Calculated properties

In experiments on the (110) surface of AlSb (F-43m), the electron affinity is 3.65 eV (single crystal, (110) face, photoelectric threshold minus gap). Calculations on a B3 AlSb(110) slab (slab thickness = 8.8 Å) with MS2 yield an electron affinity of 4.11 eV. Calculations on a Mg3P2(111) slab (Pn-3m) (slab thickness = 10.4 Å) with DFT (PBEsol) yield an electron affinity of 3.04 eV. Calculations on the (001) surface of MgGeO3 (C2/m) (18.7 Å film) with HSE06@PBE yield an electron affinity of 3.39 eV. Calculations on the (11-20) surface of Hf2CoCuGe2 (R3m) (8.2 Å film) with DFT (r2SCAN) yield an electron affinity of 4.11 eV. With DFT (PBE), we obtain for the (11-20) surface of Al2NP (P3m1) (5.2 Å film) an electron affinity of 3.92 eV. Experimentally, MoO3 (Pnma) has an electron affinity of 6.4 eV. With HSE06@PBE, we obtain for a two-dimensional crystal of ε-MoO3 (2-layer) an electron affinity of 6.29 eV. When the (110) surface of GaSb (F-43m) is measured, the electron affinity is 4.06 eV (single crystal, (110) face, photoelectric threshold minus gap). With DFT (LDA), we obtain for a zinc-blende GaSb(110) slab (slab thickness = 8.8 Å) an electron affinity of 4.13 eV. In experiments on CdTe (cubic, F-43m), the electron affinity is 4.28 eV. Calculations on the (110) surface of zinc-blende CdTe (F-43m) (11.7 Å film) with PW91 yield an electron affinity of 3.96 eV. Calculations on a SnGeSi(100) slab (C2/m) (H-capped slab of thickness 6.2 Å) with DFT (PBE) yield an electron affinity of 3.70 eV. Calculations on a GaAlBAs3(11-20) slab (P3m1) (slab thickness = 7.7 Å) with DFT (r2SCAN) yield an electron affinity of 4.26 eV. Calculations on a two-dimensional crystal of ZrTi2SnS8 (Pm) (1 ML) with PBE+D3(BJ) yield an electron affinity of 5.82 eV. With HSE06@PBE, we obtain for a Li3PS2Se2(110) slab (Fmm2) (slab thickness = 8.7 Å) (remark: doubtful: the step to a band edge, which was taken from another method's bands, may not hold here) an electron affinity of 3.23 eV. Calculations on the (010) surface of M'-YTaO4 (P2/c) (10.8 Å film) with vdW-DF2 yield an electron affinity of 3.66 eV. As measured, SnTe (Fm-3m) has an electron affinity of 4.2 eV (8e+20 carriers per cm³, from Al-Al2O3-SnTe junction, tunnelling). Calculations on the (001) surface of rock-salt SnTe (Fm-3m) (9.4 Å film) with rSCAN yield an electron affinity of 3.89 eV. Calculations on a NaBiSSe(100) slab (Pmn2_1) (slab thickness = 8.4 Å) with DFT (PBEsol) yield an electron affinity of 3.92 eV. Experiment gives PbS (Fm-3m) an electron affinity of 4.6 eV (300 K). With PW91, we obtain for the (001) face of galena (PbS) (Fm-3m) (slab thickness = 11.8 Å) an electron affinity of 3.16 eV. With DFT (r2SCAN), we obtain for a sheet of Hf3SnSe2S6 an electron affinity of 6.27 eV. Measurements on SnS (Pnma) find an electron affinity of 3.65 eV (single crystal, 300 K, XPS and IPES). Calculations on a two-dimensional crystal of alpha-SnS (2-layer) with DFT (r2SCAN) yield an electron affinity of 3.20 eV. Calculations on a sheet of PtSSe (P21/m) (1 layer) with vdW-DF-cx yield an electron affinity of 4.54 eV. Calculations on a Mg2Ge3O8(100) slab (C2/m) (slab thickness = 9.7 Å) with PBE+D3(BJ) yield an electron affinity of 2.30 eV. Calculations on a rutile MgF2(001) slab (slab thickness = 6.2 Å) with WC yield an electron affinity of 2.02 eV. With PBE+D3, we obtain for the (0001) surface of ilmenite CdSnO3 (R-3) (15.0 Å film) an electron affinity of 5.00 eV. With hybrid DFT (HSE06), we obtain for an ordered Hg0.5Zn0.5S0.5Se0.5(11-20) slab (P3m1) (slab thickness = 8.1 Å) an electron affinity of 4.03 eV. Calculations on a sheet of Si3H with HSE06@PBE yield an electron affinity of 3.48 eV. With DFT (LDA), we obtain for a two-dimensional crystal of PtS2 (P-3m1) (3-layer) an electron affinity of 5.13 eV. With DFT (PBE), we obtain for an AgCuS(010) slab (Cmcm) (slab thickness = 13.5 Å) an electron affinity of 4.52 eV. With PBE+D3, we obtain for a Mg2SnO4(100) slab (Pbam) (slab thickness = 5.2 Å) an electron affinity of 4.60 eV. Calculations on a two-dimensional crystal of BP (P6_3/mmc) (3-layer) with DFT (LDA) yield an electron affinity of 5.32 eV. Measurements on GeSe (Pnma) find an electron affinity of 4.27 eV (ionisation energy less the band gap). With HSE06@PBE, we obtain for a two-dimensional crystal of alpha-GeSe (3-layer) an electron affinity of 3.43 eV. Calculations on a sheet of WMoSe4 (Pmmn) (3 layers) with PBE+D3(BJ) yield an electron affinity of 3.92 eV. With DFT (LDA), we obtain for a TiBi2AlO6(11-20) slab (R-3) (slab thickness = 5.5 Å) an electron affinity of 3.82 eV. Calculations on a two-dimensional crystal of Sb2S3 (R-3m) (1 ML) with PBE+D3 yield an electron affinity of 5.24 eV.